{"formula": "gallium aluminum nitride GaAlN2", "sg": "Cm", "case": "biaxial ε∥ = +0.75%, (100) plane", "xc": "HSE06@PBE", "calculated VBM–CBM gap [eV]": 4.13}
{"formula": "zirconium platinum oxide ZrPtO4", "sg": "I4_1md", "xc": "DFT (LDA)", "calculated VBM–CBM gap [eV]": 0.98}
{"formula": "hafnium titanium nitride HfTi3N2", "sg": "P4mm", "case": "uniaxial strain ε = +0.75% along [001]", "xc": "DFT-HSE06", "calculated VBM–CBM gap [eV]": 0.00}
{"formula": "Ti2SSeTe2", "sg": "R3m", "xc": "HSE03+SOC", "calculated VBM–CBM gap [eV]": 0.49}
{"formula": "dimorphite (As4S3)", "sg": "Pnma", "xc": "r2SCAN+D3(BJ)", "calculated VBM–CBM gap [eV]": 2.15}
{"formula": "intermetallic Ru7Co", "sg": "Fm-3m", "case": "biaxial ε∥ = -0.8%, (001) plane", "xc": "TASK", "calculated VBM–CBM gap [eV]": 0.00}
{"formula": "GaAl4P4As", "sg": "R3m", "xc": "revPBE0", "calculated VBM–CBM gap [eV]": 2.84}
{"formula": "intermetallic V7Ru", "sg": "Im-3m", "xc": "DFT (LDA)", "calculated VBM–CBM gap [eV]": 0.00}
{"formula": "Sc2ZrPd", "sg": "P4/mmm", "case": "+0.5% biaxial strain in the (001) plane", "xc": "DFT (LDA)", "calculated VBM–CBM gap [eV]": 0.00}
{"formula": "Ga2Al3PAs4", "sg": "Imm2", "case": "at the lattice parameters of In2Al3PAs4", "xc": "evGW0@r2SCAN", "calculated VBM–CBM gap [eV]": 1.81}
{"formula": "Ga5PSb4", "sg": "I-4", "case": "at a pressure of 3 GPa", "xc": "DFT-PBEsol", "calculated VBM–CBM gap [eV]": 0.66}
{"formula": "cerium copper silicide CeCu2Si2", "sg": "I4/mmm", "experimental value": "band gap = 0 eV (a metal, no gap)", "xc": "DFT-HSE06", "calculated VBM–CBM gap [eV]": 0.00}
{"formula": "NdCu2BiO2Se2", "sg": "P4mm", "xc": "DFT-PBEsol", "remark": "doubtful: the run may have ended in a false, metastable or unconverged electronic or spin state", "calculated VBM–CBM gap [eV]": 0.00}
{"formula": "Zn7CuO8", "sg": "P4/mmm", "case": "-2% biaxial strain in the (110) plane", "xc": "PBEsol+DMFT", "calculated VBM–CBM gap [eV]": 2.58}
{"formula": "intermetallic Co2PdNi4", "sg": "I4mm", "xc": "PBEsol+DMFT", "calculated VBM–CBM gap [eV]": 0.00}
{"formula": "AuSi4Sb2", "sg": "C2/m", "xc": "HISS", "calculated VBM–CBM gap [eV]": 0.00}